r2SCAN+U run on Ca3Co2Si4O14 (space group C2/c) finished: V/N = 11.7 A^3/atom
r2SCAN run on trigonal Al2 Mg1 Pt2 Sc1 (space group P3̄m1) finished: V/N = 16.6 A^3/atom
r2SCAN run on Zr5Pb3O (space group P63/mcm) finished: V/N = 20.5 A^3/atom
r2SCAN run on tetragonal Au1 Ni2 Y5 (space group I4/mcm) finished: V/N = 23.5 A^3/atom
r2SCAN run on orthorhombic Ge1 La2 Pt7 Rh1 (space group Amm2) finished: V/N = 18.9 A^3/atom
r2SCAN run on rhombohedral Hf4 S8 Y1 (space group R3̄m) finished: V/N = 22.1 A^3/atom
r2SCAN+rVV10 run on FrLiMgSe2 (space group I-4m2) finished: V/N = 28.0 A^3/atom
r2SCAN+rVV10 run on triclinic C₂H₉B₃Cl₂N₄ (space group P1̄) finished: V/N = 10.5 A^3/atom [expt.: volume 11.32 Å³/atom (173 K, diffraction)]
r2SCAN run on MoRhP2 (space group P63/mmc) finished: V/N = 14.4 A^3/atom
r2SCAN run on orthorhombic Ag1 Ga1 In1 Sn1 (space group Pmm2) finished: V/N = 22.0 A^3/atom
r2SCAN+rVV10 run on monoclinic Dy1 Ho2 Rb3 S6 (space group C2/m) finished: V/N = 26.6 A^3/atom
r2SCAN+rVV10 run on monoclinic Bi1 Mn1 Rb1 Se3 (space group P2₁/m) finished: V/N = 31.3 A^3/atom
r2SCAN+U run on tetragonal Cr1 Cu1 Fe1 O4 (space group P4₁22) finished: V/N = 10.4 A^3/atom
r2SCAN run on tetragonal Ir1 Ni6 Pd1 (space group P4/mmm) finished: V/N = 11.7 A^3/atom
r2SCAN+U run on triclinic Co1 La5 O16 Re3 (space group P1̄) finished: V/N = 12.9 A^3/atom [expt.: volume 12.95 Å³/atom (diffraction)]
r2SCAN+rVV10 run on triclinic rhenium pentabromide (space group P1̄) finished: V/N = 28.4 A^3/atom
r2SCAN run on monoclinic Cu1 Pd4 Sb1 (space group C2/m) finished: V/N = 15.3 A^3/atom
r2SCAN+rVV10 run on monoclinic Ac2 Nd1 Te6 Tl3 (space group C2/m) finished: V/N = 38.4 A^3/atom
r2SCAN run on monoclinic Au1 Ca8 Ir2 (space group Cm) finished: V/N = 29.5 A^3/atom
r2SCAN run on hexagonal Co3 Nb2 Zn1 (space group P6₃/mmc) finished: V/N = 13.6 A^3/atom
r2SCAN run on orthorhombic Bi1 Mg3 Rh1 (space group Pmma) finished: V/N = 21.7 A^3/atom
r2SCAN+U run on monoclinic Cl6 Cu2 Li1 Mn1 (space group C2/c) finished: V/N = 21.1 A^3/atom
r2SCAN run on Sc5Ta (space group Amm2) finished: V/N = 23.1 A^3/atom
r2SCAN run on tetragonal Au1 Sn2 (space group I4/mcm) finished: V/N = 23.9 A^3/atom [expt.: Au1 Sn2 (Pbca): volume 23.72 Å³/atom (diffraction)]
r2SCAN run on W2Fe (space group I4/mcm) finished: V/N = 14.1 A^3/atom
r2SCAN run on tetragonal Ir1 O6 Ta1 Zn1 (space group P4₂nm) finished: V/N = 11.1 A^3/atom
r2SCAN run on monoclinic ruthenium monosilicide (space group P2₁/c) finished: V/N = 12.9 A^3/atom
r2SCAN run on Li2YAlGe2 (space group Pmc21) finished: V/N = 19.4 A^3/atom
r2SCAN run on orthorhombic Cu3 La3 Pt1 (space group Imm2) finished: V/N = 23.9 A^3/atom
r2SCAN run on tetragonal Al2 Pd9 Sn1 (space group P4/mmm) finished: V/N = 15.0 A^3/atom
r2SCAN run on orthorhombic Ga1 Mn5 Pd6 (space group Immm) finished: V/N = 14.7 A^3/atom
r2SCAN+rVV10 run on orthorhombic Cl3 La3 N2 (space group Cmcm) finished: V/N = 22.3 A^3/atom